formula  symmetry  case  theory  volume [Å³/atom]  measured
monoclinic Ag$_6$AsPSe$_8$  No. 6  -  r²SCAN  24.8  -
orthorhombic TiNiCu$_4$Al$_2$  No. 47  +2% biaxial strain in the (010) plane  r²SCAN  13.0  -
tetragonal ScNi$_2$Si$_3$  No. 139  +3% uniaxial strain along [100]  r²SCAN  14.3  -
Ta3P4  Immm  -  MS-PBEl  15.3  -
orthorhombic LaYPt$_4$Ni$_6$  No. 71  no spin  r²SCAN  15.7  -
monoclinic Pd$_5$AuAgIn$_5$  No. 8  -0.5% biaxial strain in the (100) plane  PET-OMAD-S (machine-learned potential)  19.9  -
rhombohedral Ti$_3$MoN$_4$  No. 166  +1% biaxial strain in the (0001) plane  GFN1-xTB (tight binding)  9.8  -
hexagonal BaSrO$_2$  No. 187  +2% uniaxial strain along [11-20]  AM05  18.7  -
monoclinic Mg$_2$PbSnTe$_4$  No. 10  -  PBEsol  29.2  -
rhombohedral BaCa$_3$Rh$_6$Cu$_2$  No. 160  -1.2% uniaxial strain along [0001]  r²SCAN  17.8  -
hexagonal NbS  No. 187  -1% biaxial strain in the (10-10) plane  PBEsol  15.0  unstrained NbS (P-6m2): volume 15.55 Å³/atom (diffraction)
CuAu-ordered CuInS2  P-4m2  -  r²SCAN  21.2  CuInS2 (I-42d): volume 21.22 Å³/atom (diffraction)
hexagonal Mn$_3$Si  No. 194  spins 120° order  PBEsol  11.0  Mn3Si (Fm-3m): volume 11.67 Å³/atom (diffraction)
alpha′-CoFe  -  -  EAM (force field)  11.4  volume 11.66 Å³/atom (diffraction)
rhombohedral CaCO$_3$  No. 155  -  PBEsol  12.4  CaCO3 (R-3c): volume 12.22 Å³/atom (diffraction)
SrPd2CdAl  I-4m2  -  HSE06  21.9  -
In7P2As4Sb  R3m  at 2 GPa  N12  27.1  -
tetragonal MgTaPtAu  No. 123  -  PBEsol  16.4  -
triclinic C$_4$H$_8$N$_{10}$O$_8$  No. 2  -  LDA  9.0  volume 9.79 Å³/atom (296 K, diffraction)
TaAg3  Fm-3m  -  EAM (force field)  17.9  -
MgAg2SnSe4  I-4  -  r²SCAN  27.4  -
tetragonal ScZr$_4$TiSn$_4$  No. 83  -  r²SCAN  22.5  -
cubic SrPbGe$_2$O$_6$  No. 225  -  MACE-MPA-0 (machine-learned potential)  11.8  -
cubic CrIr$_3$  No. 221  -  LDA  13.3  -
rhombohedral Al$_2$Ga$_2$BP$_5$  No. 160  R3m order with 43% unlike pairs  HSE06  18.6  -
monoclinic CuHg$_2$InSe$_4$  No. 8  -  PET-OMAD-S (machine-learned potential)  26.3  -
tetragonal Mg$_3$NbAu$_4$  No. 123  -  PET-MAD-S 1.6 (machine-learned potential)  17.5  -
trigonal InMnVF$_6$  No. 163  -  r²SCAN  16.5  -
trigonal WNb$_3$C$_2$N$_2$  No. 156  -  BEEF-vdW  11.0  -
double perovskite NaLa$_2$TaO$_6$  -  -1.5% biaxial strain in the (001) plane  r²SCAN  13.7  -
tetragonal Pt$_3$AuZn$_4$  No. 123  -  r²SCAN  14.6  -
trigonal In$_7$GaTe$_3$Se$_5$  No. 156  +3% biaxial strain in the (0001) plane  r2SCAN+D3(BJ)  32.5  -